DFT results

[PET-MAD-S 1.6 (machine-learned potential)] MgHg₂SeTe₂ [P3m1, no. 156] (remark: without LO-TO splitting): top zone-centre optical mode = 294 cm-1
[DFT-LDA] SrNi₂Ge₂ [I4/mmm, no. 139]: density of states within about 0.2 eV of the Fermi energy = 0.629 states/eV per atom
[HSE06@PBE] ε-GaSe: computed VBM–CBM gap = 1.5 eV [experiment: band gap 2.01 eV (hexagonal layered, 300 K, photoluminescence)]
[WC] Sr₂RuO₂S₂ [I4/mmm, no. 139], +0.75% isotropic strain within the (110) plane: net spin moment = 0.3 μB per atom
[SevenNet-0 (machine-learned potential)] MgAg₂SiTe₄ [Fmm2, no. 42]: volume per atom = 32 Å³ per atom
[SevenNet-l3i5 (machine-learned potential)] HfTi3O8 [P2/m]: formation enthalpy = -3.1 eV per atom
[PBE+D3(BJ)] ordered AlSe₀.₅S₀.₅ [P6̄m2, no. 187]: me* = 0.68 m0
[PET-OMAD-S (machine-learned potential)] TaNb₂V₂N₅ [R3m, no. 160]: bulk modulus B0 = 297 GPa